Computed values

crystal  space group  system  experiment  theory  result
ZrWC2  -  (11-20)-oriented film, thickness t ≈ 9 Å (ordered-cell indices), Ta substitution at the outermost W sites  -  DFT (r2SCAN)  work function 3.6 eV
SiSe2  I-42d  (110) surface, 8.0 Å film  -  DFT (PBE)  ionization energy 6.2 eV
HfSn2GeO8  Immm  -  -  DFT (PBE)  hole mass (harmonic mean over directions) 1.611 m_e
ordered Zr0.5Ti0.5O2  I41/a  -  -  SevenNet-l3i5 (machine-learned potential)  volume 11 Å³/atom
ordered Mg0.5Hg0.5O  P3m1  -  -  MACE-MPA-0+D3(BJ) (machine-learned potential)  volume 15 Å³/atom
WP2  Cmc21  (010) surface, 16.7 Å film  bulk WP2 (Cmc21): band gap 0 eV (a metal, no gap)  DFT (r2SCAN)  calculated band gap 0.0 eV
ordered Hf0.5Ti0.5C  P4/mmm  (110) facet, slab thickness = 11.2 Å  -  DFT (PBEsol)  density of states within about 0.2 eV of the Fermi level 0.188 states/eV per atom
NbSn2S4Se2  Cm  -  -  PBE+D3(BJ)  volume 23 Å³/atom
trigonal tellurium  -  (0001) facet, slab thickness = 8.0 Å  Te (P3121): work function 4.95 eV  HSE06+D3(BJ)  work function 4.8 eV
anatase-type ZrO2  I41/amd  (110) surface, 7.0 Å film  bulk ZrO2 (P21/c): band gap 5.5 eV  HSE06@PBE  calculated band gap 5.3 eV
ordered Ta0.5Nb0.5Ru  P4/mmm  (110) facet, slab thickness = 8.5 Å  -  PET-MAD-S 1.6 (machine-learned potential)  surface energy 2.6 J/m2
tetragonal yttrium oxychloride  P4/nmm  (100) facet, slab thickness = 9.8 Å  -  DFT (PBE)  ionization energy 6.0 eV
NaNbO3  R3c  -  -  SevenNet-l3i5+D3(BJ) (machine-learned potential)  shear modulus (Hill average) 40.13 GPa; Young's modulus (Hill average) 107.3 GPa; elastic constant C11 191.4 GPa; elastic constant C12 78.80 GPa; elastic constant C13 68.03 GPa; elastic constant C33 172.9 GPa
FeCu3  P4/mmm  -  -  DFT (PBE)  density of states within about 0.2 eV of the Fermi level 0.626 states/eV per atom; mean Fermi velocity 4.321 10⁵ m/s; spin polarisation near the Fermi level -49.30 %; shear modulus (Hill average) 54.12 GPa; Young's modulus (Hill average) 144.2 GPa; elastic constant C11 239.6 GPa
Ti2CN  R-3m  neutral missing Ti atom (VTi) (next to 6 C), periodic cell with 32 atoms  -  DFT (PBE)  mean outward shift of the defect site's first shell of neighbours 0.054 Å; largest shift of a host atom 0.068 Å
lanthanum copper oxyselenide (LaCuOSe)  P4/nmm  (100) facet, slab thickness = 6.1 Å  -  DFT (PBE)  surface energy 0.7 J/m2
Co2Si  Pnma  (100) surface, 7.3 Å film  -  DFT (PBE)  mean distance to the nearest neighbour 2.304 Å; distance between the film's outermost nuclei 6.469 Å; shortest distance between two atoms 2.249 Å
orthorhombic nickel germanide  Pnma  -  volume 13.40 Å³/atom (diffraction)  SevenNet-0 (machine-learned potential)  volume 14 Å³/atom
9R-zinc sulphide  R3m  (11-20) facet, slab thickness = 3.8 Å  ZnS (phase not stated): ionisation energy 7.5 eV (photothreshold)  hybrid DFT (HSE06)  ionization energy 7.0 eV
Al3InGa2Sb6  P1  -  -  DFT (PBE)  volume 31 Å³/atom
HfZrSi2O8  I-4  neutral missing Zr atom (VZr), periodic cell with 60 atoms  -  DFT (PBE)  mean outward shift of the defect site's first shell of neighbours 0.212 Å; largest shift of a host atom 0.320 Å
NbSnS2Se2  Cm  sheet, 1 layer  -  r2SCAN+rVV10  calculated band gap 0.0 eV
hafnium mononitride (HfN)  P63/mmc  (10-10) facet, slab thickness = 8.1 Å  HfN (Fm-3m): work function 3.7 eV  DFT (PBE)  work function 3.1 eV
In3AlAs4  Cm  (010) surface, 4.2 Å film  -  DFT-LDA  calculated smallest direct gap 1.653 eV